Computed values

Compound	Space group	Functional	Remark	Cell volume per atom [Å^3/atom]	experiment
InGaAlAs3	No. 44	GGA-PBEsol	-	25	-
GaAl4P4As	No. 8	GGA-PBE	-	21	-
SnSi2	No. 139	MACE-MPA-0 (machine-learned potential)	-	20	-
BeSiP2	No. 160	SevenNet-l3i5 (machine-learned potential)	-	17	-
Hf2ZrSiO8	No. 82	MACE-MPA-0+D3(BJ) (machine-learned potential)	-	11	-
TaRu2Al	P4/mmm	GGA-PBEsol	-	14	-
La3ScGa2Te9	No. 157	PBE+D3(BJ)	-	36	-
Mg3ZnO4	No. 47	r²SCAN	-	9	-
K2AgInCl6	No. 225	PET-OMAD-S (machine-learned potential)	-	27	-
HfTiZr2Si4O16	No. 5	GGA-PBE	-	10	-
Cs2Rb2Au7Sn2	No. 160	PET-OMat-S (machine-learned potential)	-	32	-
ScInGe2Sb2Te8	No. 160	DFT-LDA	-	29	-
Cd3SeTe2	P31m	Stillinger-Weber (force field)	-	32	-
columbite titanium(IV) oxide	-	PET-OMat-S+D3(BJ) (machine-learned potential)	-	10	TiO2 (P42/mnm): volume = 10.41 Å³/atom (diffraction)
wurtzite magnesium telluride	No. 186	SevenNet-0 (machine-learned potential)	-	35	volume = 33.00 Å³/atom (diffraction)
RuCoSi2	P21	GGA-PBEsol	-	12	-
Ge5Si	No. 156	PET-MAD-S 1.6 (machine-learned potential)	-	22	-
InCu3O2	P2	SevenNet-l3i5 (machine-learned potential)	doubtful: it relaxed to a cell whose proportions differ from the given one's by over 8%	15	-
AuAgIn	No. 160	GGA-PBEsol	-	19	-
W3Cr2MoN6	No. 146	PET-OMat-S (machine-learned potential)	-	10	-
MgZn3Cl8	No. 1	GGA-PBEsol	-	26	-
ullmannite-type PdSbSe	-	GGA-PBEsol	-	21	volume = 21.02 Å³/atom (diffraction)
Zn2SeS	No. 8	DFT-LDA	-	20	-
diindium trioxide	No. 60	GGA-PBEsol	-	12	In2O3 (R-3c): volume = 12.61 Å³/atom (diffraction)